SrAuSi3 (I4mm): theory against experiment

Lattice constant a. In the lab it is 4.409 Å. Calculations give 4.479 Å with optB88-vdW, 4.387 Å with r2SCAN0, 4.361 Å with LDA, 4.447 Å with rev-vdW-DF2, 4.441 Å with vdW-DF3-opt2, 4.397 Å with PBE0, 4.403 Å with HSE06, 4.388 Å with PBEsol, 4.345 Å with revPBE+D3, 4.406 Å with r2SCAN+rVV10, 4.415 Å with r²SCAN, 4.45 Å with PBE, 4.599 Å with vdW-DF2 and 4.463 Å with BEEF-vdW.

Band gap. In the lab it is 0 eV (BaNiSn3 type, a metal, no gap). Calculations give 0.00 eV with PBEsol, 0.00 eV with HISS+SOC, 0.00 eV with r²SCAN, 0.00 eV with revPBE+D3(BJ), 0.00 eV with r2SCAN+D3(BJ), 0.00 eV with PBE, 0.00 eV with BLYP, 0.00 eV with PBE+D3, 0.00 eV with rSCAN, 0.00 eV with LDA, 0.00 eV with LDA+SOC, 0.00 eV with PBE+D4, 0.00 eV with HSE06 and 0.00 eV with SOGGA.